Calculated properties

Fe2ZrSi2 [I4/mmm], (100) surface, 5.7 Å film; DFT-LDA (remark: doubtful); work function 4.86 eV
KNaMg2F6 [P4/mmm], Cs substituting for K, 1 in 4; HSE06@PBE; calculated widest gap near the Fermi level 8.807 eV; calculated gap between filled and empty levels 8.807 eV
AgCu(110) slab [P4/nmm, tetragonal], 4.0 Å thick; DFT (PBEsol) (remark: doubtful: the k-mesh, or the interpolation on it, may be too coarse); work function 4.72 eV
NaLiTaNbS₆ [R3, rhombohedral]; optB88-vdW; hole mass (harmonic mean over directions) 1.058 m_e
ordered MoSe₀.₅Te₁.₅ [Pmm2, orthorhombic]; rev-vdW-DF2; lattice constant a 3.476 Å; lattice constant b 13.88 Å; lattice constant c 6.017 Å; density 7.479 g/cm³; mean distance to the nearest neighbour 2.666 Å; mean distance from Mo to its 6 nearest neighbours 2.685 Å
Pb₄SnSe₄Te [R3m, rhombohedral]; DFT (PBEsol); lattice constant a 4.337 Å; lattice constant c 53.09 Å; density 8.013 g/cm³; mean distance to the nearest neighbour 3.041 Å; shortest distance between two atoms 2.978 Å
Hf₃SnSe₂S₆ [C2/m, monoclinic]; r²SCAN+D3(BJ); formation energy -1.45 eV per atom
Mn₂AuAl [Pmmm, orthorhombic]; DFT (PBEsol); density of states within about 0.2 eV of the Fermi level 0.812 states/eV per atom; mean Fermi velocity 3.056 10⁵ m/s; spin polarisation near the Fermi level -46.28 %; largest spin moment on one atom 2.922 μB
TaSSe [P63mc], sheet, 1 layer; PBE+D3(BJ); mean distance to the nearest neighbour 2.514 Å; height between the outermost atoms 3.244 Å; lattice constant a 3.375 Å
Janus SnSSe, two-dimensional (2D) nanosheet, N = 4 layers; PBE+D3(BJ); cleavage energy 0.37 J/m²
HfSTe, Bi substituting for Te in a sheet, 1 in 12; DFT (PBE) (remark: doubtful); work function 4.83 eV
CuAu-ordered GaAs₀.₅P₀.₅; DFT (PBEsol); energy of mixing from GaP and GaAs in the F-43m structure 6.942 meV/atom
Sc₂InN₃ [P-3m1, trigonal], In-site Si (Si(In)), +3% (0001) biaxial strain ({111} of the parent cubic lattice), 1 out of 4 replaced; DFT-LDA; substitution energy 0.01 eV
vacancy-ordered double perovskite Cs₂PtI₆; DFT (PBEsol); formation energy -1.04 eV per atom
SnGe₂C₃(010) slab [Imm2, orthorhombic], hydrogen-terminated film, 5.0 Å thick; HSE06@PBE; calculated band gap 3.47 eV
MnAu₂(001) slab [I4/mmm, tetragonal], 8.6 Å thick; DFT (PBEsol); magnetic moment 1.42 μB per atom
ordered In₀.₅Ga₀.₅O [P3m1, trigonal], two-dimensional (2D) nanosheet, 1-layer; PBE+D3(BJ) (remark: doubtful); work function 4.50 eV
CdCl2 [R-3m]; HSE06@PBE; calculated band gap 4.77 eV; vs experiment: band gap = 6.4 eV (single crystal, near-normal-incidence reflectance)
wulfenite (PbMoO4) [I41/a], Nb substituting for Mo, 1 in 4; r2SCAN meta-GGA; substitution energy -0.17 eV
In₄B₄N₄As₃P [P3m1, trigonal]; DFT (PBEsol); density 5.825 g/cm³; mean distance to the nearest neighbour 1.829 Å; lattice constant a 6.820 Å; lattice constant c 5.762 Å; mean distance from P to its 3 nearest neighbours 2.042 Å; mean distance from As to its 3 nearest neighbours 2.139 Å
GeSi5N8 [I-4], Ga substituting for Si (site 1 of 2), 1 in 10; DFT (PBEsol); net spin moment of the cell 0.968 μB; largest spin moment on one atom 0.068 μB
Ru2Ni [P-3m1]; DFT (PBEsol); formation energy 0.16 eV per atom
orthorhombic OsB₂(100) slab [Pmmn, orthorhombic], 8.7 Å thick; r2SCAN meta-GGA (remark: doubtful: it includes the strain energy of another functional's geometry); surface energy 2.53 J/m²
TiPtSi₂ [Pm, monoclinic], neutral missing Pt atom (v(Pt)) (next to 2 Pt, 6 Si and 2 Ti), vs. pure elements, 32 atoms/cell; PET-OMat-S (machine-learned potential); formation energy 2.83 eV